NaLiFe(PO4)F (Pnma): calculated and measured properties

Volume
- experiment: 11.11 Å³/atom (300 K, diffraction)
- calculated, r2SCAN+U: 11.04 Å³/atom